Calculated properties

With HSE, we obtain for BaLi2Te2 (I4/mmm) (remark: doubtful: two programs disagree under PBEsol) a cell parameter along the c axis of 14.61 Å.
With r2SCAN+D3(BJ), we obtain for AsNS2F6 (C2/m) (at 1.5 GPa) (remark: doubtful) a cell parameter along the c axis of 5.121 Å and a change in cell volume of -6.749 %. Measurements on AsNS2F6 (C2/m) find a = 9.554, b = 6.597, c = 5.302 Å (single crystal, 293 K, single-crystal X-ray diffraction, on the paper's own axes).
Calculations on SrCl2 (P-3m1) with r2SCAN+D3(BJ) (remark: doubtful: two programs disagree under rev-vdW-DF2) yield a cell parameter along the c axis of 5.608 Å.
With HSE, we obtain for YCrF6 (R-3) (-3% biaxial strain in the (0001) plane) (remark: doubtful: two programs disagree under PBEsol) a cell parameter along the c axis of 14.27 Å and an out-of-plane strain ε_⊥ for the (0001) orientation of 1.121 %.
Calculations on LuCuO2 (P63/mmc) (-1.5% biaxial strain in the (10-10) plane) with r²SCAN yield a cell parameter along the c axis of 11.21 Å, a ρ_calc of 7.899 g/cm3, a ⟨d_NN⟩ of 1.900 Å, a distance from lutetium to the closest atom in its first coordination shell of 2.212 Å, a first-shell Lu bond distance (max.) of 2.231 Å and an out-of-plane strain ε_⊥ for the (10-10) orientation of 1.291 %.
Calculations on Cu2InGaSe4 (I-4) (+1% uniaxial strain along [110]) with r²SCAN yield a cell parameter along the c axis of 11.33 Å, a ρ_calc of 5.600 g/cm3, a ⟨d_NN⟩ of 2.443 Å, a distance from gallium to the closest atom in its first coordination shell of 2.441 Å, a first-shell Ga bond distance (max.) of 2.445 Å and an average strain perpendicular to the loading direction of -0.307 %.
With HSE, we obtain for tetragonal GeSi3 (I-42d, No. 122) (uniaxial strain ε = +3% along [100]) a cell parameter along the c axis of 10.90 Å, a ρ_calc of 3.097 g/cm3, a ⟨d_NN⟩ of 2.380 Å, a distance from germanium to the closest atom in its first coordination shell of 2.415 Å, a first-shell Ge bond distance (max.) of 2.415 Å and an average strain perpendicular to the loading direction of -0.751 %.
Calculations on rhombohedral AlGa4As3Sb2 (R3m, No. 160) (+2.4% isotropic strain within the (10-10) plane) with r²SCAN yield a cell parameter along the c axis of 51.91 Å, a ρ_calc of 4.938 g/cm3, a ⟨d_NN⟩ of 2.531 Å, a distance from antimony to the closest atom in its first coordination shell of 2.600 Å, a first-shell Sb bond distance (max.) of 2.709 Å and an out-of-plane strain ε_⊥ for the (10-10) orientation of -1.332 %.
With r²SCAN, we obtain for tetragonal PtSrTe (I41md, No. 109) (remark: doubtful: two programs disagree under PBEsol) a cell parameter along the c axis of 15.98 Å.
Calculations on tetragonal Sc4SiSe3 (I4/mmm, No. 139) (uniaxial strain ε = +1% along [100]) with r²SCAN yield a cell parameter along the c axis of 11.00 Å, a ρ_calc of 4.486 g/cm3, a ⟨d_NN⟩ of 2.681 Å, a distance from silicon to the closest atom in its first coordination shell of 2.612 Å, a first-shell Si bond distance (max.) of 2.752 Å and an average strain perpendicular to the loading direction of -0.141 %.
Calculations on monoclinic AgAsCO (P21/m, No. 11) with r2SCAN+D3(BJ) (remark: doubtful) yield a cell parameter along the c axis of 6.234 Å.
Calculations on rhombohedral PbAg2SrCl6 (R-3, No. 148) (uniaxial strain ε = +0.75% along [1-100]) with HSE yield a cell parameter along the c axis of 20.23 Å, a ρ_calc of 3.989 g/cm3, a ⟨d_NN⟩ of 2.712 Å, a distance from chlorine to the closest atom in its first coordination shell of 2.660 Å, a first-shell Cl bond distance (max.) of 3.058 Å and an average strain perpendicular to the loading direction of -0.315 %.
Calculations on MgLi2SiSe4 (I-42m) with HSE (remark: doubtful: two programs disagree under PBEsol) yield a cell parameter along the c axis of 11.60 Å.
With r²SCAN, we obtain for trigonal BiHgRbF6 (P312, No. 149) (remark: doubtful: two programs disagree under PBEsol) a cell parameter along the c axis of 5.599 Å.
Calculations on tetragonal SnV2 (I4/mmm, No. 139) (+1% isotropic strain within the (100) plane) with r²SCAN yield a cell parameter along the c axis of 8.967 Å, a ρ_calc of 7.715 g/cm3, a ⟨d_NN⟩ of 2.645 Å, a distance from tin to the closest atom in its first coordination shell of 2.807 Å, a first-shell Sn bond distance (max.) of 2.847 Å and an out-of-plane strain ε_⊥ for the (100) orientation of -0.962 %.
Calculations on rhombohedral HgCaI2 (R-3m, No. 166) (+4.5% isotropic strain within the (11-20) plane) with r²SCAN yield a cell parameter along the c axis of 31.39 Å, a ρ_calc of 4.391 g/cm3, a ⟨d_NN⟩ of 3.437 Å, a distance from calcium to the closest atom in its first coordination shell of 3.144 Å, a first-shell Ca bond distance (max.) of 3.195 Å and an out-of-plane strain ε_⊥ for the (11-20) orientation of -1.321 %.